Formula  Space group  System  Functional  Remark  Result  measured
marcasite-type CuSe₂ (100)  -  thickness t = 15.0 Å  DFT (PBEsol)  -  vacuum work function 5.04 eV  -
rhombohedral Pb₂SeTe (11-20)  R-3m  thickness t = 9.0 Å  DFT (PBEsol)  -  surface energy γ 0.36 J m-2  -
trigonal Zr₂SeTe₃  P3m1  neutral interstitial Cu atom, 24-atom host supercell, chemical potentials taken from the elemental phases  PBE+D3(BJ)  -  E_form 0.30 eV  -
cubic Fe₃Si  Pm-3m  -  DFT (PBE)  -  V/N 11.5 A^3/atom  Fe3Si (Fm-3m): volume 11.24 Å³/atom (diffraction)
monoclinic SiGe  P2₁  Si-site B (site 7 of 8), site fraction 1/16  r2SCAN meta-GGA  doubtful  ΔE_sub 0.87 eV  -
trigonal LuSc₂N₃  P-3m1  -  MACE-MPA-0 (machine-learned potential)  -  Hill-averaged shear modulus GH 160.2 GPa; E_VRH 377.8 GPa; elastic stiffness c11 407.9 GPa; elastic stiffness c12 88.43 GPa; elastic stiffness c13 85.48 GPa; elastic stiffness c33 429.4 GPa  -
rhombohedral TiCrC₂  R-3m  -  DFT (PBEsol)  -  V/N 8.9 A^3/atom  -
diamond cubic Si  Fd-3m  neutral Si interstitial, 54-atom cell, from the pure elements  modified Tersoff (force field)  -  E_form 3.35 eV  -
ilmenite TiFeO₃  -  -  r2SCAN meta-GGA  -  DOS within ~0.4 eV of EF 0.324 states/eV per atom; spin polarization near the Fermi level -95.60 %; maximum local spin moment 3.494 Bohr magnetons  ordered moment 4 μB (for Fe, approximate, neutron diffraction)
monoclinic AgAlSSe  Cc  -  DFT-LDA  -  reciprocal of the direction-averaged inverse hole effective mass 0.458 m_0  -
Y2GaAlN4  Cm  (010) surface, 3.5 Å film  PET-OMat-S+D3(BJ) (machine-learned potential)  -  surface energy γ 1.12 J m-2  -
monoclinic Pb₃Ge₈C  Pm  -  r2SCAN meta-GGA  -  DOS within ~0.4 eV of EF 0.272 states/eV per atom  -
Cd3Hg2S5  R3m  neutral Cd vacancy (site 3 of 3), 30-atom cell  HSE06 hybrid DFT  -  calculated highest occupied to lowest unoccupied eigenvalue gap 0.000 eV  -
monoclinic Ga₅AlP₃As₃  Pm  neutral P monovacancy (site 1 of 3), periodic cell with 24 atoms  DFT (PBE)  doubtful: the moment doesn't fit the electron count, so bands are partly filled on this k-mesh  total spin moment ms of the cell 0.755 Bohr magnetons; maximum local spin moment 0.092 Bohr magnetons  -
rhombohedral Cs₂FI (11-20)  R-3m  thickness t = 7.2 Å  DFT (PBEsol)  -  electron affinity χ 0.86 eV  -
HfTiGeSi₃  -  (100)-oriented film, about 9 Å thick, orientation given in the ordered crystal's axes, with platinum in place of the outermost germanium  DFT (PBEsol)  -  ⟨dNN⟩ 2.538 angstrom; thickness t measured between outermost atomic centres 6.708 angstrom; first-neighbor distance from a substitutional site to the film's host atoms 2.539 angstrom  -
SnGe2C  R3m  Si substituting for Ge (next to 3 Ge and 1 Sn), 1 in 14  DFT (PBEsol)  -  a-axis lattice constant 3.763 angstrom; c 18.72 angstrom; average distance from the dopant site to its 4 nearest neighbors 2.402 angstrom; volume change per atom -0.488 %  -
orthorhombic Ga₃PAs₂ (100)  Imm2  thickness t = 7.9 Å  DFT (PBEsol)  -  electron affinity χ 4.11 eV  -
cubic ZnO (110)  F-43m  thickness t = 6.5 Å  SevenNet-0+D3(BJ) (machine-learned potential)  -  surface energy γ 1.17 J m-2  -
trigonal InGaSeTe  P3m1  Se-site Bi (next to 3 In), site fraction 1/8  DFT-LDA  doubtful: it includes the strain energy of another functional's geometry  ΔE_sub 1.85 eV  -
C15 ScAl₂  Fd-3m  Sc-site Hf, site fraction 1/8  r2SCAN meta-GGA  -  a-axis lattice constant 7.537 angstrom; average distance from the dopant site to its 16 nearest neighbors 3.144 angstrom; volume change per atom -0.761 %  -
cubic Ti₃TlN  Pm-3m  neutral Tl monovacancy, periodic cell with 35 atoms  r2SCAN meta-GGA  -  calculated highest occupied to lowest unoccupied eigenvalue gap 0.000 eV  -
Nb4S4TeSe3  -  sheet  DFT (PBEsol)  -  ⟨dNN⟩ 2.510 angstrom; thickness t measured between outermost atomic centres 3.593 angstrom; a-axis lattice constant 6.753 angstrom; lattice parameter b 11.75 angstrom; mean interatomic distance between selenium and its 3 nearest neighbouring atoms 2.594 angstrom; mean interatomic distance between tellurium and its 3 nearest neighbouring atoms 2.799 angstrom  -
orthorhombic Pt₃CoSi₄  Cmc2₁  -  DFT (PBEsol)  -  V/N 14.0 A^3/atom  -